In the lab, WO3 (P21/c) shows a volume of 13.24 Å³/atom (diffraction). Calculations on tungsten trioxide [P6/mmm, No. 191] with SCAN+rVV10 yield a volume of 10.6 Å³ per atom.

Calculations on Zr$_2$WTi$_2$C$_5$ [R3m, No. 160] (R3m ordering, 25% unlike pairs) with DFT-PBEsol yield a volume of 11.0 Å³ per atom.

With HSE06+BSE, we obtain for ordered Sr₀.₅Ca₀.₅Y₂O₄ [F4̄3m] an index of refraction n at a wavelength of 589 nm accounting for electron-hole attraction of 1.985.

Calculations on Co$_6$Cu$_3$AlIn$_2$ [C2/m, No. 12] with DFT-PBEsol yield a formation energy from the elements of 0.09 eV/atom.

Calculations on SnGeO3 [Cmcm] with hybrid DFT (HSE06) yield a volume of 13.2 Å³ per atom.

With PET-OMat-S (machine-learned potential), we obtain for Pt$_4$CuZn$_3$ [I4/mmm, No. 139] (biaxially strained by -3% in the (110) plane) a strain energy of 21.86 meV per atom and an average in-plane stress (tensile positive) of -8.074 GPa.

With PET-OMat-S (machine-learned potential), we obtain for AgZn$_2$InSe$_4$ [Pm, No. 6] a formation energy from the elements of -0.53 eV/atom.

Calculations on CaGa$_4$O$_7$ [C2/c, No. 15] (+1.5% uniaxial deformation along [010], cell otherwise fixed) with hybrid DFT (HSE06) yield a calculated E$_g$ (direct) of 4.337 eV.